First-principles data

Mn$_{2}$SeTe in P3m1 by DFT (LDA) (remark: not the ground state) => polycrystalline P-wave velocity 3.586 km s⁻¹, v$_{t}$ (polycrystal) 1.572 km s⁻¹, θ$_{D}$ from elastic constants 176.7 K
AgSnCl3 in P1 by DFT-PBEsol => lowest Γ-point phonon frequency excluding acoustic modes (imaginary reported as negative) 30.03 1/cm, average high-frequency dielectric constant 3.943, isotropically averaged refractive index n(λ → ∞) 1.986
CaV$_{7}$O$_{12}$ in Im-3 by DFT-PBEsol => theoretical density 4.897 g/cm³, mean nearest-neighbour distance 1.987 Å, a 7.363 Å, average first-shell bond length around the V site 1.954 Å
Al$_{3}$B$_{3}$N$_{3}$SbP$_{2}$ in P31m, +0.75% biaxial strain in the (0001) plane by DFT-PBEsol => computed band gap 0.49 eV
K$_{2}$PbTa$_{2}$O$_{7}$ in I4/mmm by hybrid DFT (HSE06) => ΔH$_{f}$ -2.43 eV per atom
Cr$_{4}$PdAlS$_{8}$ in F-43m, spins up-up-down-down by MVS => total magnetic moment per atom 0.00 μ_B/atom
Cs$_{2}$CAs$_{2}$ in I4/mmm by DFT-PBEsol => average high-frequency dielectric constant 3.337, E$_{onset}$ (α = 10 μm⁻¹) 1.778 eV, 589 nm reflectivity 25.12 %, RI at 589 nm 2.833, k at 589 nm 0.664, RI at 193 nm 1.176
TaWMo4RhIr in Pmm2 by DFT-PBEsol => atomic volume 15.3 A^3/atom
BeCl$_{2}$ in Ibam, on the lattice of BeBr2 by HSE06@PBE => computed band gap 7.60 eV
HfZr3Sb2P2 in P3m1 by DFT (LDA) => near-Fermi-level density of states (DOS, window half-width ≈ 0.2 eV) 0.250 states/eV per atom
MgHg$_{2}$Zn$_{2}$S$_{5}$ in C222$_{1}$ by PET-OMat-S (machine-learned potential) => Voigt–Reuss–Hill shear modulus 21.99 GPa, Hill Young's modulus E$_{H}$ 58.58 GPa, Poisson's ratio ν$_{H}$ in the Hill approximation 0.332, polycrystalline P-wave velocity 4.138 km s⁻¹, v$_{t}$ (polycrystal) 2.077 km s⁻¹, θ$_{D}$ from elastic constants 242.7 K
ScCdGa in P-6m2 by DFT (r2SCAN) => ΔH$_{f}$ -0.42 eV per atom
monoclinic Li2Te3U in C2/m by SevenNet-0 (machine-learned potential) => ΔH$_{f}$ -0.86 eV per atom
Ga3Al5PAs7 in Pm, +1.6% uniaxial strain along [001] by PET-OMAD-S (machine-learned potential) => elastic strain energy 2.035 meV atom⁻¹, uniaxial stress (+ tensile, − compressive) 1.798 GPa
Ru$_{3}$Cu in Pmm2 by DFT (LDA) => near-Fermi-level density of states (DOS, window half-width ≈ 0.2 eV) 1.223 states/eV per atom, mean Fermi velocity ⟨v$_{F}$⟩ 2.853 10⁵ m/s
C$_{7}$H$_{5}$I$_{2}$NO$_{2}$ in P-1 by optB88-vdW => computed lowest direct bandgap 2.588 eV
V$_{2}$CSb in P6$_{3}$/mmc, +3% biaxial strain in the (0001) plane by DFT (r2SCAN) => a 3.272 Å, c 12.11 Å, theoretical density 6.969 g/cm³, mean nearest-neighbour distance 2.283 Å, minimum distance from V to its nearest neighbors 2.101 Å, largest V–ligand distance in the first coordination shell 2.101 Å
PbHgZn2Te4 in P3m1 by r2SCAN+D3(BJ) => computed band gap 0.93 eV
C7H5Br2NO2 in P-1, at 4.5 GPa by HSE06+D3 => computed lowest direct bandgap 3.667 eV
CuC2N3 in Cmcm, -1% uniaxial strain along [001] by HSE06+D3 => largest Cu–ligand distance in the first coordination shell 1.808 Å
NaLi$_{2}$MoF$_{6}$ in R-3 by SevenNet-l3i5 (machine-learned potential) => atomic volume 12.8 A^3/atom
TiNb2 in Cmcm, +2% biaxial strain in the (100) plane by DFT-PBEsol => near-Fermi-level density of states (DOS, window half-width ≈ 0.2 eV) 1.629 states/eV per atom, elastic strain energy 7.758 meV atom⁻¹, mean in-plane normal stress in the tension-positive convention 3.353 GPa
FePd3 in Pmmn, spins parallel by DFT (LDA) => highest spin magnetic moment among all atomic sites 3.225 μB [lab value: FePd3 (ordered AuCu3 type, Pm-3m): ordered moment 2.73 μB (for Fe)]
V$_{4}$Mo$_{3}$Ru$_{2}$ in P-3m1, at 8 GPa by M06-SX => computed band gap 0.00 eV
Ag3Cd2F7 in I4/mmm, at 16 GPa by hybrid DFT (HSE06) => computed band gap 2.61 eV
AgBiTe2 in R3m by hybrid DFT (HSE06) => computed band gap 0.83 eV [lab value: AgBiTe2 (rocksalt (B1), Fm-3m): band gap 0.3 eV]
Al$_{3}$N$_{2}$As in R32 by r2SCAN+rVV10 (remark: doubtful) => c 27.98 Å
B$_{5}$AlN$_{4}$P$_{2}$ in R3 by PET-OMAD-S (machine-learned potential) => Voigt–Reuss–Hill shear modulus 133.0 GPa, Hill Young's modulus E$_{H}$ 315.4 GPa, elastic constant C$_{11}$ 519.5 GPa, elastic constant C$_{12}$ 126.8 GPa, elastic constant C$_{13}$ 69.16 GPa, elastic constant C$_{33}$ 170.6 GPa
HgGaSbSe in R3m, on the lattice of HgGaSbTe by DFT (r2SCAN) => bulk modulus B$_{0}$ 30 GPa
B$_{2}$Cl$_{3}$I$_{3}$ in P-6, at 1 GPa by B3LYP => computed lowest direct bandgap 4.093 eV
MnCd$_{2}$Bi$_{3}$S$_{6}$ in C2/m by DFT (r2SCAN) (remark: not the ground state) => total magnetic moment per atom 0.25 μ_B/atom
tetragonal SrSnO$_{3}$ in I4/mcm by DFT (r2SCAN) => computed band gap 2.51 eV [lab value: SrSnO3 (orthorhombic perovskite, Pnma): band gap 4.27 eV (indirect)]